DFT results

Crystal & Space group & System & Theory & Average volume per atom [Å3/atom] & observed \\
\hline
Ti6O & P-31m & +2% biaxial strain in the (11-20) plane & GFN1-xTB (tight binding) & 16 & unstrained Ti6O (P-31m): volume 15.43 Å³/atom (diffraction) \\
InBr3 & C2/m & - & HSE06+D3 & 33 & volume 30.33 Å³/atom (diffraction) \\